First-principles data

formula	symmetry	case	theory	remark	result	expt.
Pb2SSe	P4/nmm	+1.5% biaxial strain in the (001) plane	PBEsol+SOC	doubtful: the gap is so narrow that the bands may be crossed or inverted	calculated minimum direct band gap 0.129 eV	unstrained PbS0.5Se0.5 (alloy, Fm-3m): band gap = 0.33 eV (300 K)
AuAgSb	P4/nmm	on the lattice of AuCuSb	PBEsol	-	mean nearest-neighbour distance 2.647 Å; average distance from the Ag site to its 9 nearest neighbors 2.841 Å	-
trigonal Ge7C	P3m1	-	PET-MAD-S 1.6 (machine-learned potential)	-	elastic tensor component C44 39.30 GPa; Voigt-Reuss-Hill Poisson ratio ν_VRH 0.243; Vickers hardness HV from an empirical formula 7.172 GPa; polycrystalline longitudinal sound velocity 5.101 km s⁻¹; speed of sound (shear waves, polycrystal) 2.971 km s⁻¹; elastic-constant Debye temperature TD 361.1 K	-
Sr2ZrSnO6	I4/m	+0.75% biaxial strain in the (001) plane	PBEsol	-	V/N 13.6 A^3/atom	-
Ge2CO6	C222	-	PBEsol	-	V/N 13.1 A^3/atom	-
rhombohedral Li8VO6	R-3	+1.5% biaxial strain in the (0001) plane	PW91	-	largest atomic spin magnetic moment 0.943 Bohr magnetons	-
BiMn2ScO6	R3	-1.6% biaxial strain in the (0001) plane	HSE06	-	largest atomic spin magnetic moment 4.346 Bohr magnetons	-
monoclinic Hg2ZnTe3	C2	-	PBE0@PBE	-	calculated E_gap 1.77 eV	-
monoclinic HfNbSi2O8	P2	-3.6% uniaxial strain along [100]	r²SCAN	-	calculated E_gap 0.00 eV	-
wurtzite InP	P63mc	at 1 GPa	PET-MAD-S 1.6 (machine-learned potential)	-	V/N 25.3 A^3/atom	InP (F-43m) at ambient pressure: volume = 25.27 Å³/atom (diffraction)
rhombohedral LiNO3	R-3c	+2.25% uniaxial strain along [11-20]	mBJ	-	calculated minimum direct band gap 5.217 eV	-
SnMgO2	-	sheet, -2% biaxial strain in its plane	LDA	doubtful: it relaxed to a cell whose proportions differ from the given one's by over 8%	E_vac − E_VBM 5.32 eV	-
rhombohedral InAlS3	R3c	-	PET-OMAD-S (machine-learned potential)	-	V/N 19.3 A^3/atom	-
trigonal Ag2CuSn	P3m1	-	vdW-DF-C09	-	average DOS within approximately ±0.2 eV of the Fermi level 0.298 states/eV per atom	-
rhombohedral ScAlN2	R-3m	+3% uniaxial strain along [11-20]	r²SCAN	-	minimum optical phonon frequency ω_min at the Γ point (imaginary modes negative) 195.7 1/cm	-
rutile SnO2	-	+2% biaxial strain in the (001) plane, other dimensions held	HSEsol	-	calculated minimum direct band gap 1.903 eV	unstrained SnO2 (tetragonal, P42/mnm): band gap = 3.6 eV